Computed values

At the PBEsol level, B19 PtV (uniaxially strained by +4.5% along [001]) shows a near-Fermi-level density of states (DOS, window half-width ≈ 0.2 eV) of 1.033 states/eV per atom, an average Fermi velocity of 3.054 10⁵ m/s, an E(ε) − E(0) of 27.61 meV/atom and a longitudinal stress in uniaxial tension (+) or compression (−) of 13.56 GPa. At the HSE06 level, In₅Mg₃Pt₄ (#215) shows an E_form of -0.67 eV/atom. At the HSE06 level, Zr₂CSn (#166) shows an E_form of -0.87 eV/atom. At the r²SCANh level, ScInN2 (R3m) (-0.75% uniaxial strain along [0001]) shows a calculated min. direct gap of 2.305 eV. According to vdW-DF2, Mo₃Nb₅ (#123) has a near-Fermi-level density of states (DOS, window half-width ≈ 0.2 eV) of 0.908 states/eV per atom. According to LDA, IrNiCuAl3 (P4mm) has an E_form of -0.67 eV/atom. At the LDA level, GeSiN₂O (#9) shows a volume of 12.7 Å3/atom. According to LDA, PdTiGe (#62) has a volume of 14.8 Å3/atom. As measured, PdTiGe (P-62m) has a volume of 15.52 Å³/atom (293 K, diffraction).